Simulation summary

Q: What does r2SCAN+rVV10 give for monoclinic CaGe2O5 ((100) in-plane biaxial strain of -2.4%)?
A: The calculated bandgap is 3.85 eV.

Task: estimate the vdW-DF-cx result for TiS (P-6m2).
Answer: average volume per atom 14.6 Å3/atom
Experiment gives TiS (R-3m) a volume of 14.86 Å³/atom (diffraction).

Q: What does r2SCAN give for InScZnO4 (R3m)?
A: The average volume per atom is 12.7 Å3/atom.

Q: What does PBEsol give for Ru8Ga (I4/mmm)?
A: The density of states N(E) averaged over approximately E_F ± 0.2 eV is 0.809 states/eV per atom.

Q: What does PET-MAD-S 1.6 (machine-learned potential) give for CaMg3Ti4N8 (P1)?
A: The lowest optical-branch frequency at the BZ center (negative for an imaginary mode) is 139.8 1/cm.

Q: What does SevenNet-0 (machine-learned potential) give for Hf2RuNiBi2 (I-42d)?
A: The VRH shear modulus G is 23.33 GPa, the E_Hill is 65.91 GPa, the elastic stiffness c11 is 171.9 GPa, the elastic stiffness c12 is 104.7 GPa, the elastic stiffness c13 is 101.6 GPa and the elastic stiffness c33 is 168.0 GPa.

Task: estimate the rVV10 result for C7H4F2Se (P21/m).
Answer: VRH shear modulus G 3.51 GPa, E_Hill 9.44 GPa and ν_VRH 0.346

Q: What does r2SCAN+D3(BJ) give for C11H20N2O3 (P1) (under an applied pressure of 4 GPa)?
A: The longest H bond length in the first coordination shell is 1.096 Å and the volumetric strain is -15.22 %.